## GaN
PBEsol results
formation energy per atom: -0.75 eV atom⁻¹
experiment: formation enthalpy = -37.7 kcal/mol (standard heat of formation extracted from N2 equilibrium pressure curve, equilibrium N2 pressure)

## Bi4OSe4Te in Cm
r2SCAN+rVV10 results
remark: doubtful: it includes the strain energy of another functional's geometry
formation energy per atom: -0.48 eV atom⁻¹

## cubic SnO2 in Fd-3m
TPSS results
formation energy per atom: -1.23 eV atom⁻¹
experiment: SnO2 (rutile, P42/mnm): formation enthalpy = -2.006 eV/atom

## GaAlO3 in R3
LDA results
remark: doubtful: it includes the strain energy of another functional's geometry
formation energy per atom: -2.73 eV atom⁻¹

## hexagonal CuAlS2 in P63/mmc
PBE results
formation energy per atom: -0.72 eV atom⁻¹

## monoclinic In3Cu5O4 in C2
PBEsol results
formation energy per atom: -0.45 eV atom⁻¹

## tetragonal CaPb in P4/mmm
LDA results
formation energy per atom: -0.67 eV atom⁻¹
experiment: formation enthalpy = -119.66 kJ/mol (298 K)

## D023 HfAl3 in I4/mmm
PBEsol results
remark: doubtful: it includes the strain energy of another functional's geometry
formation energy per atom: -0.41 eV atom⁻¹
experiment: formation enthalpy = -148 kJ/mol (powder, 300 K, high-temperature direct drop calorimetry)

## rhombohedral PbSnPAs in R3m
LDA results
formation energy per atom: 0.20 eV atom⁻¹

## orthorhombic Dy11V4Hg9 in Cmmm
PBE results
formation energy per atom: -0.17 eV atom⁻¹

## rhombohedral K4CdP2 in R-3m
PET-OMat-S (machine-learned potential) results
formation energy per atom: -0.37 eV atom⁻¹

## orthorhombic AgCuS in Cmcm
rSCAN results
remark: doubtful: it includes the strain energy of another functional's geometry
formation energy per atom: -0.18 eV atom⁻¹

## beta-Si3N4, started as P63/m
r2SCAN+rVV10 results
remark: doubtful: it includes the strain energy of another functional's geometry
formation energy per atom: -1.39 eV atom⁻¹
experiment: formation enthalpy = -828 kJ/mol (powder, 298.15 K, fluorine combustion calorimetry)

## orthorhombic Cd3SSeTe in Imm2
PBEsol results
formation energy per atom: -0.50 eV atom⁻¹

## orthorhombic TaNb3N4 in Pmm2
MACE-MPA-0+D3(BJ) (machine-learned potential) results
formation energy per atom: -1.11 eV atom⁻¹

## CsNaVO3 in Cmcm
PBE+U results
formation energy per atom: -2.26 eV atom⁻¹

## monoclinic TiAl3 in C2/m
LDA results
formation energy per atom: -0.17 eV atom⁻¹
experiment: TiAl3 (I4/mmm): formation enthalpy = -146.44 kJ/mol (298 K)

## ZrCr2MoN4 in P3m1, P3m1 order with 6% unlike pairs
MACE-MPA-0 (machine-learned potential) results
formation energy per atom: -0.58 eV atom⁻¹

## Nb3NiSi4 in Pm
revPBE results
remark: doubtful: it includes the strain energy of another functional's geometry
formation energy per atom: -0.40 eV atom⁻¹

## orthorhombic PtPN3 in Amm2
LDA results
remark: doubtful: it relaxed to a cell whose proportions differ from the given one's by over 8%
formation energy per atom: -0.01 eV atom⁻¹

## orthorhombic In2ClI in Amm2
rev-vdW-DF2 results
formation energy per atom: -0.81 eV atom⁻¹

## orthorhombic ScTaO4 in Cmc21
revPBE results
remark: doubtful: it includes the strain energy of another functional's geometry
formation energy per atom: -2.91 eV atom⁻¹

## orthorhombic MgAs2O5 in Cmcm
PBEsol results
formation energy per atom: -1.53 eV atom⁻¹

## rhombohedral Li4Ru3NiO8 in R-3m
LDA results
remark: doubtful
formation energy per atom: -1.60 eV atom⁻¹